Computed values

| formula | symmetry | system | functional | remark | result | lab value |
|---|---|---|---|---|---|---|
| hexagonal Hf₄SnC₂As | P-6m2, no. 187 | - | MACE-MPA-0 (machine-learned potential) | without LO-TO splitting | highest phonon wavenumber at q = 0 (without LO–TO splitting) 424 cm-1 | - |
| W3VC2Si2 | P3m1 | - | HSE06 | doubtful: it includes the strain energy of another functional's geometry | E_form -0.09 eV/atom | - |
| orthorhombic HfTa₂C₃ | Immm, no. 71 | - | HSE06 | - | average volume per atom 11.4 A^3/atom | - |
| LuAuGe | P63mc | - | PBEsol | - | average volume per atom 19.5 A^3/atom | volume = 19.68 Å³/atom (diffraction) |
| monoclinic CsK₂TlCl₄ | P2/m, no. 10 | - | HSE06 | - | average volume per atom 35.4 A^3/atom | - |
| tetragonal Cu₂HgSiSe₄ | I-42m, no. 121 | under biaxial strain of -3% in the (001) plane | r2SCAN | without LO-TO splitting | highest phonon wavenumber at q = 0 (without LO–TO splitting) 420 cm-1 | - |
| orthorhombic CuC₄N₃ | Ima2, no. 46 | - | GAM | doubtful | average electron effective mass 2.25 mₑ | - |
| orthorhombic Ga₃AlSb₃N | Pmm2, no. 25 | - | BEEF-vdW | - | average volume per atom 24.2 A^3/atom | - |
| monoclinic WIrCuAl₃ | P2/m, no. 10 | - | PBEsol | - | v_L (polycrystal) 4.879 km s⁻¹; v_t (polycrystal) 2.453 km s⁻¹; Θ_D (elastic) 318.5 K | - |
| trigonal Ca₃As₂ (calcium arsenide) | P-3m1, no. 164 | - | WC | - | E_form -1.24 eV/atom | - |
| tetragonal MgIr₂Ga | P4/mmm, no. 123 | - | r2SCAN | - | average volume per atom 14.1 A^3/atom | - |
| Cd4BiTeSBr | I-4m2 | - | rev-vdW-DF2 | - | E_form -0.37 eV/atom | - |
| rhombohedral SbInSe₂ | R-3m, no. 166 | - | r2SCAN | - | bulk modulus 40 GPa | - |
| cubic Cd₄Te₃O | P-43m, no. 215 | - | r2SCAN | - | average volume per atom 29.4 A^3/atom | - |
| tetragonal AgAlTe₂ (silver aluminium telluride) | P4₂/m, no. 84 | - | r2SCAN | without LO-TO splitting | highest phonon wavenumber at q = 0 (without LO–TO splitting) 360 cm-1 | - |
| orthorhombic ordered Si₀.₅Ge₀.₅ | I2₁2₁2₁, no. 24 | - | PBEsol | - | lowest zone-centre optic mode frequency (negative when imaginary) 93.64 cm-1; lattice thermal conductivity (κ_xx + κ_yy + κ_zz)/3 at room temperature 32.48 W m⁻¹ K⁻¹; average κ_L at room temperature (isotopically pure) 36.29 W m⁻¹ K⁻¹ | - |